Simulation summary

Calculations on substitutional Ga on the Si site (GaSi) (next to 4 Ge) in Ge3Si2C (space group No. 156) (1 in 8) with GFN1-xTB (tight binding) yield a density of states N(E) averaged over approximately EF ± 0.4 eV of 0.165 states/eV per atom.
With PW91, we obtain for chalcopyrite AgAlS2(110) (space group No. 122) (8.0 Å film) (remark: doubtful: it includes the strain energy of another functional's geometry) a surface energy γ of 0.45 J/m2.
With r2SCAN, we obtain for a (11-20)-oriented film of ScB2 (scandium boride) (about 11 Å thick, with Hf for the outermost Sc) an electron work function of 4.13 eV.
With PBEsol, we obtain for GeSb2Se2Te2(10-11) (space group No. 166) (10.6 Å film) a surface energy γ of 0.30 J/m2.
Calculations on the (010) surface of MoAg (space group P21/m) (6.1 Å film) with PBEsol yield an electron work function of 4.60 eV.
Calculations on a (0001) slab of ZnAg3 intermetallic (space group No. 194) (6.9 Å film) with r2SCAN yield an electron work function of 4.42 eV.
With PET-MAD-S 1.6 (machine-learned potential), we obtain for ordered Ge1.5Sn1.5P3N (space group No. 174) a compression modulus of 46 GPa.
As measured, RuSi (P213) has a band gap of 0.26 eV (electrical transport). Calculations on FeSi-type RuSi (space group P213) with LDA yield a calculated largest gap near EF of 0.236 eV and a calculated energy gap between occupied and unoccupied states of 0.236 eV.
Calculations on ZrWN2 (zirconium tungsten nitride) (space group No. 187) with r2SCAN yield a density of states N(E) averaged over approximately EF ± 0.2 eV of 0.381 states/eV per atom and an avg. Fermi velocity vF of 5.986 10⁵ m/s.
Calculations on a (10-10) slab of MnSb (manganese antimonide) (space group No. 194) (13.8 Å film) with PBEsol yield a ⟨dNN⟩ of 2.674 Å, a slab thickness between the outermost nuclei of 12.77 Å and a smallest interatomic separation of 2.647 Å.
With r2SCAN, we obtain for the (001) surface of PaC2 (space group I4/mmm) (6.1 Å film) a density of states N(E) averaged over approximately EF ± 0.2 eV of 1.302 states/eV per atom.
Calculations on neutral interstitial I (I_i) in cubic Rb2PtI6 (36-atom cell, from the pure elements) with PBE (remark: doubtful) yield a formation energy E_f of 1.09 eV.
With PBE, we obtain for ordered MnS0.5Te0.5 (space group No. 160) a total magnetic moment per atom of 2.42 μB/atom.
Calculations on substitutional Ca on the Y site (CaY) (site 1 of 2) in ordered Y2Hf0.5Zr0.5O5 (space group No. 38) (1 in 8) with PET-MAD-S 1.6 (machine-learned potential) yield a substitution energy of 3.51 eV.
When Pd (fcc, Fm-3m) is measured, the mean surface energy is 2.1 J/m². With MEAM (force field), we obtain for dhcp Pd(0001) (6.8 Å film) a surface energy γ of 1.40 J/m2.
With PBE, we obtain for ordered CdS0.2Te0.8(11-20) (space group No. 160) (4.6 Å film) a ⟨dNN⟩ of 2.701 Å, a slab thickness between the outermost nuclei of 2.973 Å and a smallest interatomic separation of 2.489 Å.
When SiSe2 (phase not stated) is measured, the band gap is 2.4 eV. Calculations on SiSe2 (space group No. 72) with PBE+D3(BJ) yield a calculated energy band gap of 1.43 eV.
Calculations on a (100) film of Pd2InSb (about 8 Å thick (on the ordered crystal's own axes), with Al for the outermost In) with r2SCAN yield a calculated energy band gap of 0.00 eV.
With SevenNet-0+D3(BJ) (machine-learned potential), we obtain for a sheet of Hf3S5Se (space group Cm) (1 layer) a cleavage energy of 0.42 J/m2.
With r2SCAN, we obtain for Ni2GeSi (space group P21/m) a smallest interatomic separation of 2.262 Å.
In experiments on AlN (P63mc), the electron affinity is 1.9 eV. Calculations on wurtzite AlN(10-10) (space group No. 186) (10.8 Å film) with PBEsol yield an EA of 3.03 eV.
With PBEsol, we obtain for a freestanding sheet of ordered InTe0.5S0.5 a VBM depth below vacuum of 5.30 eV.
Calculations on Y substituting for Hf in HfZr3C4 (space group Cmmm) (under -2.4% of biaxial strain in the (110) plane, 1 in 4) with PBEsol yield a substitution energy of 2.20 eV.
Calculations on Ti4CN3 (space group C2/m) with r2SCAN yield a calculated energy band gap of 0.00 eV.
With PBE, we obtain for Sn2SiGe3 (space group Cm) a compression modulus of 53 GPa.
Calculations on the (11-20) surface of GaAlN2 (space group P3m1) (9.5 Å film) with MACE-MPA-0+D3(BJ) (machine-learned potential) yield a surface energy γ of 2.22 J/m2.
With PBE+D3(BJ), we obtain for a sheet of Hf2ZrS6 (space group R-3) (2 layers) an EA of 5.26 eV.
Calculations on Si substituting for In in Sc3InGa2N6 (space group Cm) (1 in 4) with PBEsol yield a length of lattice vector a of 16.05 Å, a cell length b of 3.130 Å, a c-axis length of 5.389 Å, a mean dopant–neighbour distance over the 6 closest atoms of 2.006 Å and a volumetric strain based on volume per atom of -1.638 %.
With PBEsol, we obtain for a neutral Sc antisite on the In site (ScIn) in ordered Sc0.5In0.5N (space group No. 166) (28-atom cell, from the pure elements) a formation energy E_f of -4.38 eV.
With r2SCAN, we obtain for a neutral Al vacancy defect (VAl) (site 1 of 3) in HfAl3 intermetallic (space group No. 12) (32-atom cell) a density of states N(E) averaged over approximately EF ± 0.4 eV of 0.256 states/eV per atom.
Calculations on MoGe (molybdenum germanide) (space group No. 198) with PBEsol yield a formation enthalpy of -0.20 eV atom⁻¹.
With PET-OMat-S+D3(BJ) (machine-learned potential), we obtain for InAlSeTe (space group Pm) a formation enthalpy of -0.42 eV atom⁻¹.